DFT results

r2SCAN+U+rVV10 gives WCl5 (C2/c) a maximum on-site magnetic moment of 0.62 Bohr magnetons, a net magnetization of 0.08 T and a FM stabilisation energy against the most favourable competing order of 1 meV per magnetic atom.

r2SCAN+rVV10 predicts that CaBiO2Cl (P21/m) has a crystal density of 5.41 g/cm³, a decomposition energy ΔEd (compound minus competing phases) of 18 meV/atom and a cohesive energy per atom of 4.60 eV atom⁻¹.

PBEsol gives Tl2Hg3S4 (R3m) a heat of formation of -0.19 eV atom⁻¹.

r2SCAN gives GdMn4Al8 (I4/mmm) a heat of formation of -0.36 eV atom⁻¹.

r2SCAN predicts that SrHf(BO3)2 (P-31c) has an atomic volume of 12.2 Å³/atom.

PBE predicts that HfNb3C2Te4 (P-3m1) has a calculated VBM–CBM gap of 0.00 eV.

optB86b-vdW predicts that Rb2PdS2 (Immm) has a heat of formation of -0.99 eV atom⁻¹.

r2SCAN predicts that UCuPN (P4/nmm) has an atomic volume of 14.4 Å³/atom.

r2SCAN predicts that PaCl4 (I41/amd) has a bulk modulus K of 36 GPa.

r2SCAN+rVV10 gives CrP2O7 (C2) a crystal density of 3.50 g/cm³, a cohesive energy per atom of 5.36 eV atom⁻¹ and an electronic density of states at the Fermi level N(EF) of 0.128 per eV per atom.

r2SCAN+D4 gives SiH3F (Cmc21) an atomic volume of 13.3 Å³/atom.

PBE gives HfFeSb (F-43m) a crystal density of 10.26 g/cm³, a decomposition energy ΔEd (compound minus competing phases) of 8 meV/atom, a cohesive energy per atom of 5.04 eV atom⁻¹ and an electronic density of states at the Fermi level N(EF) of 0.82 per eV per atom.

PBE predicts that HfTi2Mo2 (R-3m) has a G-modulus of 57 GPa and a modulus of elasticity of 152 GPa.

r2SCAN predicts that HfNi3Be2 (P6/mmm) has a heat of formation of -0.46 eV atom⁻¹.

r2SCAN+U predicts that NaCdMoF6 (P321) has a calculated lowest direct bandgap of 3.17 eV.

r2SCANh predicts that Ba2ThTiO6 (Fm-3m) has a magnetic moment of 0.00 μB per atom.

r2SCAN+rVV10 gives Tl2Cu2HfO4 (C2/m) an atomic volume of 15.7 Å³/atom.

LDA gives Cs2AgPtCl5 (P4/mmm) a heat of formation of -1.33 eV atom⁻¹.

r2SCAN+rVV10 gives GdFeSi (P4/nmm) a maximum on-site magnetic moment of 7.27 Bohr magnetons, a net magnetization of 1.15 T, a magnitude of the spin polarization at the Fermi level of 1 % and a FM stabilisation energy against the most favourable competing order of -21 meV per magnetic atom. Experiment gives it a saturation moment per atom of 2.37 μB (PbFCl type).

r2SCAN+U+rVV10 predicts that BeWCl5 (C2/m) has a maximum on-site magnetic moment of 1.89 Bohr magnetons, a net magnetization of 0.00 T and a FM stabilisation energy against the most favourable competing order of -47 meV per magnetic atom.

HSE06 predicts that Rb2AgCuF6 (Fm-3m) has a calculated lowest direct bandgap of 2.12 eV and a crystal density of 4.75 g/cm³.

r2SCAN gives KHBPO5 (P1) a heat of formation of -2.27 eV atom⁻¹.

r2SCAN predicts that ceria (CeO2) (Fm-3m) has a G-modulus of 78 GPa and a modulus of elasticity of 206 GPa. Experiment gives it a shear modulus of 82.7 GPa (cubic fluorite, ceramic, ultrasonic shear sound speed and XRD density) and a Young's modulus of 200 GPa (ceramic, 297 K).

PBE predicts that CuSiNS (Pca21) has a heat of formation of -0.59 eV atom⁻¹.